DFT results

* Sr4PBiO [I4mm]: WC computed widest DOS gap near the Fermi level E$_F$ 1.062 eV, computed ε(lowest unoccupied) − ε(highest occupied) 1.062 eV
* trigonal Na$_6$OTe$_2$ [P$\bar{3}$m1], neutral interstitial copper, supercell of 27 atoms: HSE06 (remark: doubtful: the moment doesn't fit the electron count, so bands are partly filled on this k-mesh) computed widest DOS gap near the Fermi level E$_F$ 1.752 eV, computed ε(lowest unoccupied) − ε(highest occupied) 0.000 eV, total spin moment per cell 0.750 μ_B, largest single-site spin moment (m$_{max}$) 0.036 μ_B
* trigonal SnCsSb [P3m1]: r2SCAN+D3(BJ) computed widest DOS gap near the Fermi level E$_F$ 0.367 eV, computed ε(lowest unoccupied) − ε(highest occupied) 0.367 eV
* rhombohedral NbKO$_3$: PBE0 computed widest DOS gap near the Fermi level E$_F$ 4.429 eV, computed ε(lowest unoccupied) − ε(highest occupied) 4.429 eV
* monoclinic RuLi$_2$Na$_2$O$_4$ [C2/m], substitutional zinc on the lithium site, 1-in-6 replacement: r2SCAN+rVV10 (remark: not the ground state) computed widest DOS gap near the Fermi level E$_F$ 0.364 eV, computed ε(lowest unoccupied) − ε(highest occupied) 0.000 eV
* monoclinic In$_2$ScYN$_4$ [P2/m], substitutional titanium on the scandium site, 1-in-4 replacement: HSE06 computed widest DOS gap near the Fermi level E$_F$ 1.378 eV, computed ε(lowest unoccupied) − ε(highest occupied) 1.138 eV, total spin moment per cell 1 μ_B, largest single-site spin moment (m$_{max}$) 0.708 μ_B
* monoclinic In$_5$As$_3$S$_3$ [Pm], neutral vacancy on the indium sublattice (next to 3 As and 1 S), supercell of 33 atoms: HSE06 computed widest DOS gap near the Fermi level E$_F$ 0.320 eV, computed ε(lowest unoccupied) − ε(highest occupied) 0.000 eV
* GaInO$_3$ II, substitutional yttrium on the indium site, 1-in-6 replacement: mBEEF computed widest DOS gap near the Fermi level E$_F$ 2.510 eV, computed ε(lowest unoccupied) − ε(highest occupied) 2.510 eV [experiment: undoped GaInO3 (β-Ga2O3 type, C2/m): band gap 3.3 eV (approximate)]
* GeSb$_2$Te$_4$, neutral germanium-on-tellurium antisite (next to 3 Sb) in a sheet, supercell of 28 atoms: r2SCAN computed widest DOS gap near the Fermi level E$_F$ 0.602 eV, computed ε(lowest unoccupied) − ε(highest occupied) 0.000 eV
* Zn6S5Se [Cm], I substituting for S (site 3 of 5), 1 in 15: rev-vdW-DF2 computed widest DOS gap near the Fermi level E$_F$ 1.255 eV, computed ε(lowest unoccupied) − ε(highest occupied) 0.000 eV
* thortveitite-type In2Ge2O7 [C2/m], Ca substituting for In, 1 in 6: evGW0@r2SCAN (remark: doubtful) computed widest DOS gap near the Fermi level E$_F$ 2.315 eV [experiment: undoped In2Ge2O7 (C2/m): band gap 4.43 eV]
* K2AuAgO4 [Pm], Cu substituting for Ag, 1 in 4: PBE0 computed widest DOS gap near the Fermi level E$_F$ 3.134 eV, computed ε(lowest unoccupied) − ε(highest occupied) 3.134 eV
* monoclinic Zn$_3$MgS$_2$Se$_2$ [Pm], neutral magnesium-on-zinc antisite (site 3 of 3), supercell of 32 atoms: PBEsol computed widest DOS gap near the Fermi level E$_F$ 1.825 eV, computed ε(lowest unoccupied) − ε(highest occupied) 1.825 eV
* monoclinic BaSiSe$_3$ [C2/m], substitutional arsenic on the selenium site (3-fold site), 8.33% As doping: r2SCAN computed widest DOS gap near the Fermi level E$_F$ 1.345 eV, computed ε(lowest unoccupied) − ε(highest occupied) 0.813 eV
* cubic ZrBaO$_3$ [Pm$\bar{3}$m]: r2SCAN50 computed widest DOS gap near the Fermi level E$_F$ 8.127 eV, computed ε(lowest unoccupied) − ε(highest occupied) 8.127 eV [experiment: band gap 5.1 eV (powder, UV-vis diffuse reflectance)]
* monoclinic PbIn$_2$HgCl$_4$ [C2/m], substitutional tin on the indium site, 1-in-6 replacement: r2SCAN+SOC computed widest DOS gap near the Fermi level E$_F$ 0.697 eV, computed ε(lowest unoccupied) − ε(highest occupied) 0.000 eV
* rhombohedral V$_2$SrBa$_2$O$_8$ [R$\bar{3}$m]: HLE17 computed widest DOS gap near the Fermi level E$_F$ 3.838 eV, computed ε(lowest unoccupied) − ε(highest occupied) 3.838 eV
* cubic TiMg$_6$O$_8$ [Fm$\bar{3}$m], substitutional gallium on the magnesium site, 4.17% Ga doping: PBEsol (remark: doubtful: the cell isn't fully relaxed) computed widest DOS gap near the Fermi level E$_F$ 3.630 eV, computed ε(lowest unoccupied) − ε(highest occupied) 0.000 eV
* Na2SrSnI6 [R3], neutral Na vacancy (site 1 of 2), 40-atom cell: DD-RSH-CAM computed widest DOS gap near the Fermi level E$_F$ 3.317 eV, total spin moment per cell 1 μ_B, largest single-site spin moment (m$_{max}$) 0.066 μ_B
* Zn2TiO4 [P4322]: r2SCAN+D3(BJ) computed widest DOS gap near the Fermi level E$_F$ 2.794 eV, computed ε(lowest unoccupied) − ε(highest occupied) 2.794 eV [experiment: Zn2TiO4 (cubic inverse spinel, Fd-3m): optical gap 3.56 eV (direct Tauc plot, phase assigned within multiphase powder, diffuse reflectance Tauc plot)]
* rhombohedral Cr3GaHfSe8 [#160]: N12-SX computed widest DOS gap near the Fermi level E$_F$ 0.515 eV, computed ε(lowest unoccupied) − ε(highest occupied) 0.515 eV, largest single-site spin moment (m$_{max}$) 2.851 μ_B
* wurtzite MgSe, substitutional rhodium on the magnesium site, 1-in-24 replacement: HSE06 computed widest DOS gap near the Fermi level E$_F$ 2.341 eV, computed ε(lowest unoccupied) − ε(highest occupied) 2.341 eV, total spin moment per cell 3 μ_B, largest single-site spin moment (m$_{max}$) 1.969 μ_B [experiment: undoped MgSe (zinc blende, F-43m): band gap 4.05 eV (300 K)]
* monoclinic CsAsH [C2/m], substitutional sulfur on the arsenic site, 1-in-12 replacement: HSE06 computed widest DOS gap near the Fermi level E$_F$ 1.284 eV, computed ε(lowest unoccupied) − ε(highest occupied) 0.000 eV
* monoclinic TlBC$_4$N$_4$ [C2/c]: LDA computed widest DOS gap near the Fermi level E$_F$ 5.269 eV, computed ε(lowest unoccupied) − ε(highest occupied) 5.269 eV